DFT results

Q: What does r2SCAN+rVV10 give for zinc nitrate (R-3, No. 148)?
A: The volume per atom is 10.7 Å3/atom.

In the lab, HoFeO3 (Pnma) shows a volume of 11.22 Å³/atom (diffraction).
Q: What does r2SCAN+U give for HoFeO3 (Pnma)?
A: The volume per atom is 11.1 Å3/atom.

Task: estimate the r2SCAN+rVV10 result for KTlPb2S3 (C2, No. 5).
Answer: volume per atom 27.6 Å3/atom

Task: estimate the r2SCAN+U result for Fr2RbMnO4 (P21/m, No. 11).
Answer: volume per atom 23.3 Å3/atom

Task: estimate the GGA-PBE result for KCuHfSe3 (Cmcm, No. 63).
Answer: volume per atom 24.7 Å3/atom

Task: estimate the r²SCAN result for KNaPdC2 (P21/m, No. 11).
Answer: volume per atom 20.8 Å3/atom

Task: estimate the r²SCAN result for La2Ti4O11 (C2/m, No. 12).
Answer: volume per atom 12.4 Å3/atom

Task: estimate the r²SCAN result for U2As3Se (P4mm, No. 99).
Answer: volume per atom 22.5 Å3/atom

Q: What does r²SCAN give for CoReO4Cl (R3m, No. 160)?
A: The volume per atom is 19.3 Å3/atom.

Q: What does GGA-PBE give for Sc6CoSb2 (P-62m, No. 189)?
A: The volume per atom is 21.9 Å3/atom.

Task: estimate the HSE result for SrSm2BeO5 (P2221, No. 17).
Answer: volume per atom 12.3 Å3/atom

Q: What does r²SCAN give for YMn2P2 (I4/mmm, No. 139)?
A: The volume per atom is 16.1 Å3/atom.

Task: estimate the r²SCAN result for CeNi4B (P6/mmm, No. 191).
Answer: volume per atom 12.3 Å3/atom

Task: estimate the r²SCAN result for Ba2NiMn2O5 (I-4m2, No. 119).
Answer: volume per atom 15.1 Å3/atom

Q: What does r2SCAN+rVV10 give for PdSnI6 (P-31c, No. 163)?
A: The volume per atom is 35.4 Å3/atom.

Task: estimate the GGA-PBE result for ScBeC (P63/mmc).
Answer: volume per atom 10.2 Å3/atom

Task: estimate the PBE0 result for RbAl2F7 (P2/m, No. 10).
Answer: volume per atom 14.9 Å3/atom

Task: estimate the r²SCAN result for V4Os3Si (Im-3m, No. 229) (no spin).
Answer: volume per atom 13.3 Å3/atom

Q: What does r²SCAN give for PtSnSe (Pca21)?
A: The volume per atom is 21.0 Å3/atom.

Q: What does GGA-PBEsol give for MgRhGa (P4/nmm, No. 129)?
A: The volume per atom is 17.2 Å3/atom.

When CoO2 (Cm) is measured, the volume is 10.12 Å³/atom (diffraction).
Q: What does r²SCAN give for CoO2 (I4/m) (no spin)?
A: The volume per atom is 10.4 Å3/atom.

Q: What does r²SCAN give for Lu3Cu4Si4 (Immm)?
A: The volume per atom is 15.8 Å3/atom.

Task: estimate the GGA-PBE result for W5BP3 (P63/mcm, No. 193).
Answer: volume per atom 13.6 Å3/atom

Q: What does r²SCAN give for LiCuMnS2 (I212121)?
A: The volume per atom is 17.6 Å3/atom.